## Rb2WO4 [C2/m, monoclinic]
G0W0 with the Bethe-Salpeter equation (from r2SCAN) results
energy of the lowest direct exciton by G0W0 and the Bethe-Salpeter equation: 5.74 eV
calculated binding energy of the exciton that the optical gap counts: 1.81 eV

## CsMnF4 [P-62m]
r2SCAN+U+rVV10 results
largest atomic moment: 3.24 μB
magnetisation: 0.00 T
lead of parallel spins over the best other order: -26.7 meV per magnetic atom
measured: CsMnF4 (P4/n): ordered moment 4 μB (for Mn, 2.2 K, neutron powder diffraction)

## Fe2V4O13 [C2/m]
r2SCAN+U results
volume: 12 Å³/atom
measured: Fe2V4O13 (P21/c): volume 14.66 Å³/atom (diffraction)

## PbCl4 [C2/c, monoclinic]
DFT (PBE) results
formation energy: -0.7 eV/atom

## TiRe2Os [F-43m, cubic], without spin polarization
DFT (r2SCAN) results
volume: 15 Å³/atom

## MgFe6Ge6 [P6/mmm, hexagonal]
DFT (r2SCAN) results
density: 7.34 g/cm³
energy above competing phases: 25 meV/atom
cohesive energy: 4.14 eV/atom
states at Fermi level: 0.24 per eV per atom
measured: density 7.3 g/cm³

## Sr2MnTaO6 [I4/m, tetragonal]
DFT (r2SCAN) results
net magnetic moment: 0.0 μB/atom

## Mg9Mn3N8 [R-3, rhombohedral]
DFT (r2SCAN) results
net magnetic moment: 0.0 μB/atom

## AgBiPo2 [Pnma, orthorhombic]
r2SCAN+rVV10 results
shear modulus: 13 GPa
Young's modulus: 36 GPa

## Sr2Cr(BO3)2 [C2/m, monoclinic]
r2SCAN+rVV10 results
largest atomic moment: 3.03 μB
magnetisation: 0.00 T
lead of parallel spins over the best other order: -3.8 meV per magnetic atom

## Ba2Mg2Sb2Se [R-3m, rhombohedral]
DFT (PBE) results
net magnetic moment: 0.0 μB/atom

## KNa2BiF6 [R3, rhombohedral]
r2SCAN+rVV10 results
volume: 16 Å³/atom

## Cs2Ba3GeCl4 [Cmmm, orthorhombic]
HSEsol results
net magnetic moment: 0.0 μB/atom

## MnTcI6 [R3]
r2SCAN+U+rVV10 results
formation energy: -0.5 eV/atom

## LiNdSb2 [P4/nmm, tetragonal]
r2SCAN+rVV10 results
volume: 26 Å³/atom

## Mg2PtSi [P6_3/mmc, hexagonal]
DFT (r2SCAN) results
volume: 17 Å³/atom
measured: volume 16.73 Å³/atom (diffraction)